Computed values

With LDA, we obtain for Y<sub>4</sub>Ni<sub>6</sub>TlInGe<sub>8</sub> [I-42m, No. 121] a theoretical E<sub>g</sub> of 0.00 eV.
Calculations on AuAl [I4/mcm] with PBEsol yield a volume of 22.7 Å^3/atom.
Calculations on BiSb<sub>3</sub>Te<sub>6</sub> [Imm2, No. 44] with r²SCAN yield a volume of 32.5 Å^3/atom.
Calculations on a neutral Sb vacancy defect (Vac<sub>Sb</sub>) (site 3 of 5) in In<sub>5</sub>AlAsSb<sub>5</sub> [Cm, No. 8] (supercell of 36 atoms) with HSE06 yield a theoretical largest energy gap near the Fermi level of 0.527 eV and a theoretical E<sub>LUMO</sub> − E<sub>HOMO</sub> of 0.000 eV.
Experiment gives undoped AgAlS2 (I-42d) a band gap of 3.13 eV (single crystal, room-temperature gap). Calculations on Mo substituting for Ag in chalcopyrite AgAlS2 [I-42d] (1 in 8) with HSE06 yield a theoretical largest energy gap near the Fermi level of 1.008 eV, a theoretical E<sub>LUMO</sub> − E<sub>HOMO</sub> of 1.008 eV, a total spin magnetic moment of the cell of 5 μ_B and a maximum local spin moment of 3.365 μ_B.
Calculations on YZr<sub>3</sub>Al<sub>8</sub> [P3m1, No. 156] with OFR2 yield a DOS within ~0.4 eV of E<sub>F</sub> of 0.411 states/eV per atom.
With PBEsol, we obtain for a (100)-cut slab of Y<sub>2</sub>Ge<sub>3</sub>N<sub>4</sub>O<sub>3</sub> (~8 Å thick, indexed on the ordered crystal's axes, outermost N replaced by Sb) (remark: doubtful: the gap is so narrow that the bands may be crossed or inverted) a theoretical E<sub>g</sub> of 0.12 eV.
With PBEsol, we obtain for Hf<sub>4</sub>CoP (101) [P4/mcc, No. 124] (6.1-Å-thick slab) a surface energy γ of 2.08 J m-2.
With r2SCAN+D3(BJ)-ATM, we obtain for a neutral Ti vacancy defect (Vac<sub>Ti</sub>) in ScTiAl<sub>6</sub> [P4/mmm, No. 123] (64-atom supercell, elemental reference states) a formation energy of 1.68 eV.
With r²SCAN, we obtain for ordered IrSbTe<sub>0.25</sub>S<sub>0.75</sub> [R3, No. 146] a theoretical E<sub>g</sub> of 1.26 eV.
Calculations on a substitutional S impurity at the O site (S<sub>O</sub>) (next to 2 Al, 1 Mg and 1 Zn) in ordered Mg<sub>0.5</sub>Zn<sub>0.5</sub>Al<sub>2</sub>O<sub>4</sub> [R3m, No. 160] (1 out of 16) with PBEsol yield a substitutional energy of 5.09 eV.
With r2SCAN+SOC, we obtain for ZrNb<sub>2</sub>C<sub>2</sub> [Immm, No. 71] a DOS within ~0.2 eV of E<sub>F</sub> of 0.298 states/eV per atom.
With PBEsol, we obtain for Mg<sub>4</sub>IrPdIn<sub>2</sub> [P-6m2, No. 187] a lowest zone-centre optic mode frequency (negative when imaginary) of 58.00 cm^-1.
With HSE06, we obtain for a neutral Pb-on-Se antisite (site 2 of 3) in Na2PbGeSe4 [Cm] (32-atom cell, from the pure elements) (remark: doubtful: it includes the strain energy of another functional's geometry) a formation energy of 2.60 eV.
With optB88-vdW, we obtain for Hf<sub>5</sub>C<sub>4</sub>N (001) [I4/m, No. 87] (9.2-Å-thick slab) (remark: doubtful: it includes the strain energy of another functional's geometry) a surface energy γ of 2.14 J m-2.
Calculations on a neutral In-on-Ga antisite (In<sub>Ga</sub>) (site 1 of 3) in ordered In<sub>0.4</sub>Ga<sub>0.6</sub>P<sub>0.8</sub>As<sub>0.2</sub> [Cm, No. 8] (30-atom supercell, elemental reference states) with r²SCAN yield a formation energy of 0.20 eV.
With r2SCAN+D4, we obtain for Sr<sub>2</sub>Bi<sub>2</sub>O<sub>2</sub>Te<sub>3</sub> [C2/m, No. 12] a theoretical E<sub>g</sub> of 1.10 eV.
Calculations on a neutral Sb vacancy defect (Vac<sub>Sb</sub>) (5-fold site) in Sr<sub>2</sub>YRh<sub>4</sub>Sb<sub>3</sub> [P-4m2, No. 115] (30-atom supercell, elemental reference states) with PBEsol yield a formation energy of 3.83 eV.
Calculations on ScMnFeB<sub>2</sub> [I-4m2, No. 119] with MACE-MPA-0 (machine-learned potential) yield a K<sub>0</sub> of 164 GPa.
With r²SCAN, we obtain for CdSnZn2Te4 [I-4] a volume of 34.1 Å^3/atom.
With SCAN, we obtain for KSnFBr<sub>2</sub> [P2<sub>1</sub>/m, No. 11] an electron band mass of 0.57 m_e.
Calculations on a (100)-cut slab of BaMgIn<sub>3</sub> (about 7 Å thick, with thallium in place of the outermost indium) with optPBE-vdW yield a DOS within ~0.2 eV of E<sub>F</sub> of 0.758 states/eV per atom.
With r²SCAN, we obtain for BaMgAgGe<sub>2</sub> (100) [I-4m2, No. 119] (9.0-Å-thick slab) a surface energy γ of 0.90 J m-2.
With PBEsol, we obtain for a neutral Ta vacancy defect (Vac<sub>Ta</sub>) in Ta<sub>3</sub>W<sub>2</sub>Mo<sub>3</sub> [R-3m, No. 166] (supercell of 32 atoms) a DOS within ~0.4 eV of E<sub>F</sub> of 0.676 states/eV per atom.
With HSE06, we obtain for a substitutional Sn impurity at the Zr site (Sn<sub>Zr</sub>) (17-fold site) in Zr<sub>5</sub>Ga<sub>3</sub>O [P6<sub>3</sub>/mcm, No. 193] (1 out of 20) (remark: doubtful: it includes the strain energy of another functional's geometry) a substitutional energy of 1.88 eV.
With r2SCAN+rVV10, we obtain for a neutral Cu vacancy defect (Vac<sub>Cu</sub>) in Mn<sub>2</sub>CuGe [P4/mmm, No. 123] (32-atom supercell, elemental reference states) a formation energy of 0.95 eV.
Calculations on CuNbO3 [P-1] with PBEsol (remark: doubtful) yield a hole conductivity effective mass (directional harmonic mean) of 1.359 m_e.
With vdW-DF2, we obtain for the (11-20) surface of ZnBi2O6 [P-31m] (8.2 Å film) an E<sub>vac</sub> − E<sub>CBM</sub> of 7.33 eV.
With r²SCAN, we obtain for a substitutional Cd impurity at the Al site (Cd<sub>Al</sub>) (site 2 of 3) in Y<sub>2</sub>MnPt<sub>3</sub>Al<sub>4</sub> [C222, No. 21] (1 out of 12) a unit cell dimension a of 5.853 Å, a unit cell dimension b of 5.847 Å, a length of lattice vector c of 10.86 Å, an average bond length at the dopant site (4 nearest neighbors) of 2.697 Å and a ΔV<sub>atom</sub>/V<sub>atom</sub> of 1.106 %.
Calculations on SrCuP (11-20) [P-6m2, No. 187] (6.1-Å-thick slab) with r2SCAN+SOC yield an IP of 3.52 eV.
With r²SCAN, we obtain for the (001) surface of Pd2Ag5 [C2/c] (7.3 Å film) an electron work function of 4.34 eV.
Calculations on H<sub>6</sub>SeSBr<sub>2</sub> [R3m, No. 160] with rev-vdW-DF2 (remark: doubtful: it relaxed to a cell whose proportions differ from the given one's by over 8%) yield a formation energy per atom of -0.22 eV atom⁻¹.